How well do first-principles methods describe Zr2Cr4Si5 (Ibam)?

Volume
- calculated, r²SCAN: 14.06 Å³/atom
- calculated, PBE: 13.77 Å³/atom
- expt.: 13.99 Å³/atom (diffraction)